Calculations on MgZnO2 (space group R-3m, No. 166) (uniaxially strained by -2.4% along [1-100], zero transverse strain) with PET-OMat-S (machine-learned potential) yield an energy relative to the unstrained cell of 5.254 meV/atom and a uniaxial stress, positive in tension of -7.226 GPa.
Calculations on rock salt NbN with PBE+SOC yield a density of states within about 0.2 eV of the Fermi level of 0.504 states/eV per atom, a shear modulus (Hill average) of 119.9 GPa, a Young's modulus (Hill average) of 318.4 GPa, an elastic constant C11 of 639.3 GPa, an elastic constant C12 of 142.9 GPa and an elastic constant C44 of 70.15 GPa. Experimentally, it has a shear modulus of 165 GPa (Voigt average of elastic constants measured by neutron scattering), a Young's modulus of 360 GPa (cubic, 298 K), a C11 of 608 GPa (295 K, neutron scattering), a C12 of 134 GPa (295 K, neutron scattering) and a C44 of 117 GPa (295 K, neutron scattering).
With LDA, we obtain for an ultrathin sheet of WSn2S6 (remark: doubtful) a density of states within about 0.2 eV of the Fermi level of 0.458 states/eV per atom.
With rev-vdW-DF2, we obtain for Ge2As2Te5 (space group P-3m1, No. 164) (under biaxial strain of +2.4% in the (0001) plane, other dimensions fixed) a mean distance to the nearest neighbour of 2.953 Å, a shortest distance from As to its first shell of neighbours of 2.889 Å and a longest distance from As to its first shell of neighbours of 3.069 Å.
Calculations on CoRu3Si8 (space group Pm-3m) with WC yield a density of states within about 0.4 eV of the Fermi level of 0.512 states/eV per atom.
With PBE, we obtain for TmDyFe4Ni6 (space group Pmmm, No. 47) a lattice constant a of 4.025 Å, a lattice constant b of 4.780 Å and a lattice constant c of 8.650 Å.
With PET-OMat-S (machine-learned potential), we obtain for PrTiO3 (space group R-3c) (-2% biaxial strain in the (0001) plane) a volume of 12.2 Å³/atom.
Calculations on Li2TaNbO6 (space group R-3) (at 6 GPa) with PBE yield a change in volume of -3.802 %.
Calculations on NbW3S7Se (space group P3m1, No. 156) (uniaxially strained by +2% along [1-100], zero transverse strain) with GFN1-xTB (tight binding) yield a density of states within about 0.4 eV of the Fermi level of 0.264 states/eV per atom, an energy relative to the unstrained cell of 3.653 meV/atom and a uniaxial stress, positive in tension of 3.295 GPa.
With PBEsol, we obtain for TaNbC2 (space group P-3m1, No. 164) a density of states within about 0.2 eV of the Fermi level of 0.444 states/eV per atom, a mean Fermi velocity of 4.353 10⁵ m/s, a shear modulus (Hill average) of 171.4 GPa, a Young's modulus (Hill average) of 432.4 GPa, an elastic constant C11 of 523.8 GPa and an elastic constant C12 of 145.5 GPa.
With PBE, we obtain for La2ScInO6 (space group P4/mmm) (remark: doubtful: it includes the strain energy of another functional's geometry) a formation energy of -2.70 eV/atom.
Calculations on an ultrathin sheet of SnCdSSe with LAK yield a calculated band gap of 0.69 eV.